{"compound": "Ra2LaHg2Zn", "space_group": "P4/mmm, tetragonal", "method": "r²SCAN", "ΔH_f [eV atom⁻¹]": -0.37}
{"compound": "Zr2NbCdB4", "space_group": "P-6m2", "method": "r²SCAN", "ΔH_f [eV atom⁻¹]": -0.73}
{"compound": "luzonite-type In0.25Ga0.75N", "observed": "In0.25Ga0.75N (alloy, wurtzite, P63mc): band gap = 2.71 eV (film, spectroscopic ellipsometry); In0.25Ga0.75N (alloy, P63mc): band gap = 2.55 eV (film, 105 nm, 295 K, optical transmission)", "method": "HSE06", "computed E_g^dir [eV]": 2.19, "computed band gap with SOC [eV]": 2.18}
{"compound": "SrPt2Ge2", "space_group": "P21/c, monoclinic", "system": "(302) surface", "method": "r²SCAN", "electron work function [eV]": 3.84}
{"compound": "Rb2Pd", "space_group": "Fm-3m", "method": "QSGW with the vertex", "vertex-corrected QSGW band gap [eV]": 1.87, "vertex-corrected QSGW direct band gap [eV]": 2.06}
{"compound": "TiNi2Ga2", "space_group": "P-3m1", "method": "r²SCAN", "net magnetic moment μ [μB per atom]": 0.00}
{"compound": "Ta3C2H", "space_group": "R3m", "method": "r²SCAN", "modulus of rigidity [GPa]": 121, "Young's modulus [GPa]": 317}
{"compound": "HfAs", "space_group": "R3m, rhombohedral", "method": "r²SCAN+rVV10", "density [g/cm³]": 10.74, "energy above the convex hull of competing phases [meV atom⁻¹]": 46, "atomization energy per atom [eV atom⁻¹]": 6.00, "density of states at the Fermi level [per eV per atom]": 0.17}
{"compound": "V3AlH", "space_group": "P42/mnm", "method": "r²SCAN", "cell volume per atom [Å³/atom]": 11.4}
{"compound": "K4Zn7Sn6Sb10", "space_group": "R3m, rhombohedral", "system": "(41-50) surface", "method": "r²SCAN", "remark": "perhaps lowered by a distortion", "surface energy σ [J/m²]": 0.44}
{"compound": "BeCl2", "space_group": "I-43m, cubic", "method": "PBE0", "net magnetic moment μ [μB per atom]": 0.00}
{"compound": "CaY3CO3", "space_group": "Pm-3m", "method": "r²SCAN", "absolute reflectance anisotropy between polarizations at 555 nm [points]": 0}
{"compound": "Cs2CdGeTe4", "space_group": "Fddd", "method": "r²SCAN+rVV10", "ΔH_f [eV atom⁻¹]": -0.71}
{"compound": "Lu2HgS4", "space_group": "Fd-3m, cubic", "method": "r²SCAN", "bulk modulus B [GPa]": 70}
{"compound": "CsSn3BiSb2", "space_group": "Pnma, orthorhombic", "method": "HSE06", "computed band gap [eV]": 0.81}
{"compound": "Ti3ON", "space_group": "R-3, rhombohedral", "system": "(11-23) surface", "method": "r²SCAN", "electron work function [eV]": 3.88}
{"compound": "RuB", "space_group": "I41md, tetragonal", "method": "r²SCAN", "ΔH_f [eV atom⁻¹]": -0.28}
{"compound": "ZnCr(BO3)2", "space_group": "R-3", "system": "temperature: 300", "method": "HSE06", "remark": "without scattering by spins", "lattice thermal conductivity along the most conductive direction at 300 K from the Boltzmann transport equation with HSE06 [W/m-K]": 7.56, "orientation-averaged phonon thermal conductivity at 300 K excluding phonon-isotope scattering (BTE with the HSE06 hybrid functional) [W/m-K]": 7.05, "lattice thermal conductivity κ_a at 300 K (Boltzmann transport, HSE06 hybrid functional) [W/m-K]": 7.56, "κ_lat along the b axis at 300 K from the phonon Boltzmann equation in HSE06 [W/m-K]": 7.56, "BTE-predicted c-direction phonon thermal conductivity κ_ph at 300 K in HSE06 [W/m-K]": 5.62}
{"compound": "SrTe2", "space_group": "Pa-3", "system": "temperature: 300", "method": "Boltzmann equation in PET-MAD, on a structure that the potential relaxed and DFT didn't", "avg. phonon linewidth/frequency (300 K, BTE, ML potential) [%]": 10.07}
{"compound": "CaTaNbO4", "space_group": "Pmm2, orthorhombic", "system": "temperature: 300", "method": "Boltzmann equation in PET-MAD, on a structure that the potential relaxed and DFT didn't", "off-diagonal share of the lattice thermal conductivity at 300 K in an MLIP-based BTE calculation [%]": 1.00, "relative contribution of four-phonon processes to the scattering of heat-carrying modes at 300 K, from the Boltzmann transport equation with a machine-learned potential [%]": 3.0, "mean free path above which phonons carry half of the heat at 300 K (Boltzmann transport, machine-learned potential) [nm]": 50.6, "phonon thermal conductivity along a at 300 K from the BTE with MLIP force constants [W/m-K]": 29.72, "bb component of the lattice thermal conductivity tensor at 300 K (BTE with MLIP force constants) [W/m-K]": 5.23, "phonon thermal conductivity along the c axis at 300 K from the BTE with an ML potential [W/m-K]": 20.64}
{"compound": "InSn2TeSe2", "space_group": "Imm2, orthorhombic", "system": "(010) surface", "method": "r²SCAN", "surface energy σ [J/m²]": 0.12}
{"compound": "NaMgBrCl2", "space_group": "Pnma, orthorhombic", "system": "temperature: 300, mass of: Br, mass: 35.5", "method": "Boltzmann equation in r²SCAN, with Br's mass set to 35.5", "average lattice thermal conductivity at 300 K (BTE, r2SCAN) with the atomic mass of one element changed [W/m-K]": 1.42, "lattice thermal conductivity along the most conductive direction at 300 K (BTE, r2SCAN, atomic mass of one element changed) [W/m-K]": 1.53, "lowest directional κ_L at 300 K (r2SCAN, phonon BTE, mass of one element altered) [W/m-K]": 1.34, "r2SCAN-BTE phonon thermal conductivity anisotropy factor (highest/lowest direction) at 300 K after changing the atomic mass of one element": 1.14, "mean phonon thermal conductivity of the isotopically pure crystal at 300 K from the Boltzmann transport equation in r2SCAN, with the mass of one element altered [W/m-K]": 1.43, "r²SCAN BTE mode-averaged phonon linewidth normalized by frequency at 300 K with mass substitution on one element [%]": 5.00}
{"compound": "Na3Sc3Zr2O6N2", "space_group": "R-3m, rhombohedral", "method": "r²SCAN+rVV10", "net magnetic moment μ [μB per atom]": 0.00}
{"compound": "La2MgC4", "space_group": "P4/mbm", "system": "(210) surface", "method": "r²SCAN", "electron work function [eV]": 2.36}